We ran DFT (PBEsol) on α-Si3N4 (P31c) (+1% biaxial strain in the (0001) plane) and found that its lattice parameter a is 7.851 angstrom, its c is 5.603 angstrom, its crystal density is 3.115 g cm⁻³, its average nearest-neighbor distance is 1.738 angstrom, its minimum distance from N to its nearest neighbors is 1.731 angstrom and its distance from N to its farthest first-shell neighbor is 1.758 angstrom. Experiment gives unstrained Si3N4 (α, P31c) a = 7.765, c = 5.622 Å and a density of 3.2 g/cm³ (ceramic, hot pressed).

We ran DFT-LDA on monoclinic Sn11Ga (Cm) and found that its ΔEf is 0.1 eV/atom.

We ran DFT (PBEsol) on K4Ag2AsBi (Amm2) (+3% biaxial strain in the (001) plane) and found that its lattice parameter a is 6.321 angstrom, its unit-cell parameter b is 10.60 angstrom, its c is 7.902 angstrom, its crystal density is 4.116 g cm⁻³, its average nearest-neighbor distance is 3.035 angstrom and its minimum distance from Ag to its nearest neighbors is 2.516 angstrom.

We ran SevenNet-0 (machine-learned potential) on In2GaAlAs4 (P3m1) and found that its volume is 27 Å3/atom.

When trigonal PtSeTe (P3m1) (under 2 GPa pressure) is calculated with LDA (VWN), the density of states at the Fermi energy is 0.357 states/eV per atom.

We ran DFT (PBEsol) on tetragonal ZrZnCu2S4 (I-42m) (uniaxially strained by -1.5% along [001]) and found that its lattice parameter a is 5.465 angstrom, its c is 10.34 angstrom, its crystal density is 4.431 g cm⁻³, its average nearest-neighbor distance is 2.303 angstrom, its minimum distance from S to its nearest neighbors is 2.280 angstrom and its distance from S to its farthest first-shell neighbor is 2.425 angstrom.

We ran r2SCAN meta-GGA on orthorhombic ZrCu (Cmcm) (ε_biax = +1.5% in the (100) plane) and found that its distance from Cu to its farthest first-shell neighbor is 3.182 angstrom and its strain component in the direction normal to (100) is -1.677 %.

We ran PET-OMat-S (machine-learned potential) on In3AlAs3Bi (Amm2) and found that its ΔEf is -0.1 eV/atom.

We ran rVV10 on trigonal PtSnSe4 (P-3m1) (ε_biax = -1% in the (0001) plane) and found that its computed band gap Eg is 0.0 eV.

We ran DFT (PBEsol) on orthorhombic Ta2WNbGe8 (Pmmm) and found that its ΔEf is -0.3 eV/atom.

We ran DFT (PBE) on hexagonal Ir3Mo (P6_3/mmc) and found that its volume is 15 Å3/atom. In experiments on Ir3Mo (P63/mmc), the volume is 14.29 Å³/atom (diffraction).

When CoNi2Sn6 (I4/mmm) (-2.4% biaxial strain in the (001) plane) is calculated with WC, the N(E) within ~0.2 eV of EF is 0.367 states/eV per atom, the strain energy is 13.46 meV atom⁻¹ and the average in-plane stress (σxx + σyy)/2 (tensile > 0) is -4.672 GPa.

We ran MEAM (force field) on monoclinic Al4Ni3 (C2/m) (remark: doubtful: it relaxed to a cell whose proportions differ from the given one's by over 8%) and found that its lowest q = 0 optical phonon frequency ν_opt (minus sign if imaginary) is 163.9 cm⁻¹.

We ran DFT-LDA on CuAu-type Ga0.5In0.5As (ε_biax = +0.5% in the (001) plane) and found that its lowest q = 0 optical phonon frequency ν_opt (minus sign if imaginary) is 56.28 cm⁻¹.

We ran LAK on tetragonal ordered Ba0.5Ca0.5ZrO3 (P4/mmm) (remark: doubtful) and found that its orientationally averaged effective hole mass (harmonic average) is 1.349 m_e.

When cristobalite-type BPO4 (I-4) is calculated with GW (G₀W₀@PBE), the computed min. direct gap is 10.47 eV.